Calculated properties

[HSE06] MgNiO3 (100) (Pnma, No. 62), film 10.2 angstroms in thickness: theoretical VBM–CBM gap = 1.19 eV
[HISS+SOC] Ga2In3P2Sb3 (11-20) (R3m, No. 160), film 4.3 angstroms in thickness: theoretical VBM–CBM gap = 2.06 eV
[PBEsol+DMFT] CrSeI (Pmmn): theoretical VBM–CBM gap = 0.68 eV
[HSE06+D3(BJ)] Hf3SnS8 (P2/m), sheet, 1 layer: theoretical VBM–CBM gap = 1.79 eV
[HSEsol] Zr2PbC (P63/mmc), (11-20) surface, 8.4 Å film: theoretical VBM–CBM gap = 0.00 eV
[WC] InRh8 (110) (I4/mmm, No. 139), film 11.5 angstroms in thickness: theoretical VBM–CBM gap = 0.00 eV
[r²SCAN] Fe3Ni2PdPt (P-1, No. 2): theoretical VBM–CBM gap = 0.00 eV
[LDA] Hg2Zn2S3Te (P3m1), (11-20) surface, 4.0 Å film: theoretical VBM–CBM gap = 2.09 eV
[r²SCAN] Bi2GaZr6 (P-62m, No. 189): theoretical VBM–CBM gap = 0.00 eV
[HSE06] SnVW (110) (I4/mmm, No. 139), film 4.5 angstroms in thickness: theoretical VBM–CBM gap = 0.00 eV
[HSE06] BaGa5 (10-10) (P6/mmm, No. 191), film 7.9 angstroms in thickness: theoretical VBM–CBM gap = 0.00 eV
[HSE06] Ru3GeSi2 (P4/mmm), (110) surface, 8.3 Å film: theoretical VBM–CBM gap = 0.00 eV
[HSE06] IrTe5, (010) film, about 8 Å thick, with Se for the outermost Te: theoretical VBM–CBM gap = 0.00 eV
[HSE06] Au2Ga2SnSr (11-20) (P-3m1, No. 164), film 4.5 angstroms in thickness: theoretical VBM–CBM gap = 0.00 eV
[HSEsol] CaPb4S5 (Immm, No. 71): theoretical VBM–CBM gap = 1.24 eV
[HISS] F12FeMn3Sn2 (C2, No. 5): theoretical VBM–CBM gap = 4.58 eV
[HSE12s] Mo2CoNiSi2 (R3m): theoretical VBM–CBM gap = 0.00 eV
[PBEsol] InAlSe2 (Cc), (010) surface, 13.0 Å film: theoretical VBM–CBM gap = 1.20 eV
[HSE06] Au4HfSc (110) (P4/mmm, No. 123), film 7.5 angstroms in thickness: theoretical VBM–CBM gap = 0.00 eV
[HLE17] Pt4Rh, slab cut parallel to the (110) plane, slab thickness ca. 9 Å, Miller indices {210} referred to the underlying cubic lattice: theoretical VBM–CBM gap = 0.00 eV
[r²SCAN] LaYCu2Si2 (P-3m1), (11-20) surface, 6.2 Å film: theoretical VBM–CBM gap = 0.00 eV
[HSE06+D3] Hf2Se6Sn (P-31m, No. 162), isolated sheet, layer count 3: theoretical VBM–CBM gap = 0.78 eV
[HSE12s] At (Cmce, No. 64), isolated sheet, layer count 4: theoretical VBM–CBM gap = 1.34 eV
[vdW-DF3-opt1] Ca2CuLa (110) (P4mm, No. 99), film 10.2 angstroms in thickness: theoretical VBM–CBM gap = 0.00 eV
[HSE06] CoFePd2 (100) (I4/mmm, No. 139), film 5.6 angstroms in thickness: theoretical VBM–CBM gap = 0.00 eV
[HSE12s] KNaSe2Zn (001) (C2/c, No. 15), film 5.4 angstroms in thickness: theoretical VBM–CBM gap = 2.85 eV
[PBEsol] IrZr2 (I4/mcm, No. 140): theoretical VBM–CBM gap = 0.00 eV; vs measured: band gap 0 eV (a metal, no gap)
[LC-ωPBE] AuCl6CsCuRb (I-4m2, No. 119): theoretical VBM–CBM gap = 5.92 eV
[HSEsol] FeMgSc2 (110) (P4/mmm, No. 123), film 6.6 angstroms in thickness: theoretical VBM–CBM gap = 0.00 eV
[HSE06] PdV (P4/mmm, No. 123): theoretical VBM–CBM gap = 0.00 eV
[HSE12] NiScSn (100) (Pnma, No. 62), film 13.2 angstroms in thickness: theoretical VBM–CBM gap = 0.00 eV
[BEEF-vdW] CeCoGe (P4/nmm, No. 129): theoretical VBM–CBM gap = 0.00 eV